C1 La2 Mn2 Si2 in C2/m by PET-OMat-S (machine-learned potential) -> formation energy -0.6 eV per atom
Ga1 Mn3 in P6$_{3}$/mmc, 2 GPa by rSCAN (remark: not the ground state) -> density of states within about 0.2 eV of the Fermi level 0.865 states/eV per atom, spin polarisation near the Fermi level -14.11 %, largest spin moment on one atom 1.962 μB [experiment: Ga1 Mn3 (I4/mmm) at ambient pressure: ordered moment = 3 μB (powder, for Mn, neutron diffraction)]
Nb2TaMo6 in C2/m, -3% uniaxial strain along [100] by PBEsol -> density of states within about 0.2 eV of the Fermi level 0.508 states/eV per atom, energy relative to the unstrained cell 12.85 meV/atom, uniaxial stress, positive in tension -8.524 GPa
HfZrIr2Co2In2 in P-4m2, -1.6% biaxial strain in the (001) plane by HSE06 -> net magnetic moment 0.3 μB per atom
Fe6InSb in P4/mmm, +1.2% biaxial strain in the (001) plane by LDA -> volume 13 Å³ per atom
VS in Pnma, -2.4% biaxial strain in the (010) plane by r2SCAN -> density of states within about 0.2 eV of the Fermi level 0.847 states/eV per atom, mean in-plane stress, positive in tension -7.775 GPa
Ag6 Au2 Fe1 in C2/m by r2SCAN -> density of states within about 0.2 eV of the Fermi level 0.372 states/eV per atom, spin polarisation near the Fermi level -28.80 %, largest spin moment on one atom 3.236 μB
indium monobismuthide in P4/nmm, biaxially strained by +4.5% in the (100) plane by PBEsol (remark: doubtful) -> density of states within about 0.2 eV of the Fermi level 0.314 states/eV per atom, mean Fermi velocity 6.257 10⁵ m/s, energy relative to the unstrained cell 17.86 meV/atom
Fe1 Mo1 V1 in P4/nmm by MACE-MPA-0 (machine-learned potential) -> volume 14 Å³ per atom
Ta6Al7 in R-3m, -1% uniaxial strain along [11-20] by r2SCAN -> volume 16 Å³ per atom
AuSn4Sb in R-3m by optB86b-vdW -> computed band gap 0.0 eV
V4W4Sn in Imm2, at 8 GPa by r2SCAN -> longest distance from Sn to its first shell of neighbours 3.249 Å, change in volume -3.321 %
Ag1 Lu1 S2 in R$\bar{3}$m by PBEsol -> bulk modulus 80 GPa
C1 Cu1 Mn1 Sc2 in P4/mmm by SOGGA (remark: not the ground state; doubtful: it includes the strain energy of another functional's geometry) -> formation energy -0.3 eV per atom
Ag4 Ca2 Ga1 Zn3 in P$\bar{4}$m2 by r2SCAN -> formation energy -0.2 eV per atom
Ag2 O2 Pt1 Se2 Sr2 in I4/mmm by SOGGA11 -> volume 20 Å³ per atom
Ru1 Ta6 W5 in Immm by r2SCAN -> density 17.55 g/cm³, mean distance to the nearest neighbour 2.776 Å, lattice constant a 4.549 Å, lattice constant b 6.433 Å, lattice constant c 13.61 Å, mean distance from the Ru site to its 8 nearest neighbours 2.778 Å
C1 Mg1 Zn1 in F$\bar{4}$3m by PBEsol -> volume 12 Å³ per atom
S3 Se2 Zn5 in R3m, -2.25% axial strain in the [0001] direction by r2SCAN -> mean electron effective mass 0.17 electron masses
CsPbBr3 in R-3c by r2SCAN -> formation energy -1.6 eV per atom
HfTaV2C4 in C2/m by SCAN (remark: doubtful: it includes the strain energy of another functional's geometry) -> formation energy -0.7 eV per atom
Ge1 Nb1 O4 in Cmmm, biaxially strained by +1% in the (001) plane by BEEF-vdW -> density of states within about 0.2 eV of the Fermi level 0.267 states/eV per atom, energy relative to the unstrained cell 2.471 meV/atom, mean in-plane stress, positive in tension 3.812 GPa
Rh5Al3 in Cmmm, +2% biaxial strain in the (010) plane by HSE12 -> volume 14 Å³ per atom
Li3UO4 in Pmmm by PBEsol -> net magnetic moment 0.1 μB per atom